CuAg3Nb4O12 in P1 by r²SCAN -> mass per unit volume 6.618 g/cm^3, mean nearest-neighbor separation 1.976 Å, unit-cell parameter a 5.403 Å, b-axis lattice constant 5.586 Å, unit-cell edge length c 7.912 Å, Cu–neighbour distance averaged over the 3 closest atoms 2.089 Å
Y2PdGa in P4/mmm, (110) surface, 7.4 Å film by PBEsol -> theoretical band-gap energy 0.00 eV
tetragonal distrontium iridium tetroxide in I4/mmm by PBEsol -> volume per atom 13.7 Å³ per atom; vs experiment: Sr2IrO4 (I41/acd): volume 13.89 Å³/atom (diffraction)
rhombohedral ordered InP0.375As0.625 in R3m, neutral As on the P site (As_P) (site 2 of 3), supercell size: 48 atoms, reference: pure elements by r²SCAN -> E_form -0.06 eV
spinel cadmium aluminate by HSE06 -> Voigt–Reuss–Hill shear modulus 75.49 GPa, VRH Young's modulus 200.8 GPa, C11 252.5 GPa, C12 168.2 GPa, C44 111.5 GPa, Poisson's ratio (Voigt–Reuss–Hill average) 0.330
orthorhombic Br2FY in Immm, 2D sheet, 3-layer-thick film by r²SCAN -> theoretical lowest direct bandgap 4.331 eV
tetragonal Ca2Ga3Ir4Zn in P-4m2, neutral Ga on the Ir site (Ga_Ir) (site 3 of 3), calculated in a cell of 30 atoms by PBEsol -> electronic DOS in a window of about ±0.4 eV centered on the Fermi energy 0.450 states/eV per atom
hexagonal Nb3Se4 in P63/m, (0001) slab, thickness t = 8.6 Å by PBEsol -> electronic DOS in a window of about ±0.2 eV centered on the Fermi energy 0.869 states/eV per atom
TiTaSi in P31m, neutral Ta-on-Ti antisite, 27-atom cell by r²SCAN+SOC -> electronic DOS in a window of about ±0.4 eV centered on the Fermi energy 0.760 states/eV per atom
NbPdGe in Pnma by HSE06 -> volume per atom 15.7 Å³ per atom
GaMoO4F in P4/nmm, (100) surface, 13.6 Å film by PBEsol -> electron affinity χ 4.98 eV
hexagonal PdPt2Zn3Zr3 in P-62m by PBEsol -> lowest Γ-point phonon frequency excluding acoustic modes (imaginary reported as negative) 97.44 1/cm
tetragonal O6TiZr2 in P42/mnm, (100) slab, thickness t = 9.5 Å by LDA -> ionization potential 7.78 eV
ScCu2O4 in I41/a by HSE06 -> maximum atom-resolved spin moment 0.642 μ_B
monoclinic Ge4Ti3Zr2 in P21/c, (010) slab, thickness t = 13.8 Å by HSEsol (remark: doubtful: it includes the strain energy of another functional's geometry) -> surface energy σ 2.40 J/m²
orthorhombic AsLi2NaO4 in Pmn21, P-on-O substitution (P_O) (site 2 of 3), substitution level 1/16 by r²SCAN+D3(BJ) (remark: doubtful: it includes the strain energy of another functional's geometry) -> substitution energy 5.64 eV